Calculated properties

formula & symmetry & system & observed & method & remark & result \\
\hline
InGa & C2/m, no. 12 & - & - & PBEsol & - & mean density of states in a window of roughly ±0.2 eV centred on EF 0.398 states/eV per atom; average band velocity magnitude at EF 13.77 10⁵ m/s; total energy with respect to the CsCl structure type 6.81 meV atom⁻¹ \\
In4PAs2Sb & Pm, no. 6 & - & - & MACE-MPA-0 (machine-learned potential) & - & ΔEf -0.19 eV/atom \\
SrPbTi2O6 & I-42m, no. 121 & (110) in-plane biaxial strain of +1.5% & - & SevenNet-0 (machine-learned potential) & - & strain-induced change in total energy -4.725 meV atom⁻¹; direction-averaged in-plane stress σip (positive for tension) 0.926 GPa \\
zinc-blende CdS & F-43m & at 4 GPa & CdS (F-43m) at ambient pressure: volume 24.81 Å³/atom (diffraction) & SevenNet-l3i5 (machine-learned potential) & - & cell volume per atom 24.6 Å3/atom \\
In4SeS3 & P3m1 & - & - & r2SCAN+D3(BJ) & doubtful: it includes the strain energy of another functional's geometry & ΔEf -0.74 eV/atom \\
CoCu2 & I4/mmm, no. 139 & - & - & PBE & - & ΔEf 0.12 eV/atom \\
Al2SbAs & R3m, no. 160 & - & - & PBE & - & softest optical mode frequency at q = 0 (negative if unstable) 59.81 cm-1 \\
LiCuIn2Se4 & I-4, no. 82 & (001) in-plane biaxial strain of -3.6% & - & PBE & - & softest optical mode frequency at q = 0 (negative if unstable) 55.76 cm-1 \\
MnZnS2 & Cm & -0.75% biaxial strain in the (001) plane & - & PBEsol & - & lattice parameter a 6.433 Å; b-axis length 3.784 Å; c-axis lattice parameter 6.369 Å; ρ 3.952 g/cc; average nearest-neighbor distance 2.301 Å; shortest Mn–neighbor distance in the first coordination shell 2.293 Å \\
β-quartz silica & - & (10-10) in-plane biaxial strain of -0.8% & - & non-SCC DFTB (tight binding) & - & strain-induced change in total energy 1.129 meV atom⁻¹; direction-averaged in-plane stress σip (positive for tension) -1.742 GPa \\
α-HFeO2 & - & (010) in-plane biaxial strain of +3% & unstrained HFeO2 (α (goethite), Pnma): ordered moment 4 μB (for Fe) & WC & - & maximum spin magnetic moment on a single atom 3.637 μB \\
xenotime yttrium phosphate & - & - & volume 11.94 Å³/atom (diffraction) & PBE & - & cell volume per atom 12.2 Å3/atom \\